Simulation summary

Crystal & Space group & Case & experiment & Method & Remark & Result \\
\hline
NiCoSi2 & P4/mmm, tetragonal & - & - & PBEsol & - & volume 10.7 Å3/atom \\
NiFe2 & Fm-3m, cubic & - & - & PBEsol & - & net magnetic moment μ 2.11 Bohr magnetons per atom \\
AuSe2NbO7 & Cmcm & - & - & LDA & - & reciprocal of the direction-averaged inverse hole effective mass 2.296 m_0 \\
cubic perovskite cesium lead tribromide & - & -3% uniaxial strain along [110] & unstrained CsPbBr3 (Pm-3m): volume 40.45 Å³/atom (diffraction) & PBE+D3(BJ) & - & volume 41.7 Å3/atom \\
ScY2AlO6 & P-6m2, hexagonal & - & - & r2SCAN & - & electron effective mass 0.88 m_0 \\
ordered Hf0.25Zr0.25Ti0.5O2 & P2, monoclinic & - & - & PBEsol & - & electron effective mass 2.21 m_0 \\
InGaAlAs3 & P3m1, trigonal & - & - & PET-OMAD-S (machine-learned potential) & without LO-TO splitting & top zone-centre optical mode 355 cm-1 \\
TaMoN & P4/nmm, tetragonal & -1.5% biaxial strain in the (110) plane & - & LDA & - & calculated band gap 0.00 eV \\
cubic BTO & - & +2.25% shear strain between [110] and [001] & unstrained BaTiO3 (P4mm): highest zone-centre phonon 519 cm⁻¹ (polycrystal, Raman) & rigid-ion Morse (force field) & without LO-TO splitting & top zone-centre optical mode 655 cm-1 \\
titanium orthosilicate (TiSiO4) & F-43m, cubic & - & - & HSE06 & - & calculated band gap 5.88 eV \\
AlB2P3 & P3m1, trigonal & - & - & PBE & doubtful: the gap is so narrow that the bands may be inverted & electron effective mass 0.38 m_0 \\
ordered Sn0.125Si0.875C & R3m, rhombohedral & - & - & GFN1-xTB (tight binding) & - & electron effective mass 0.73 m_0 \\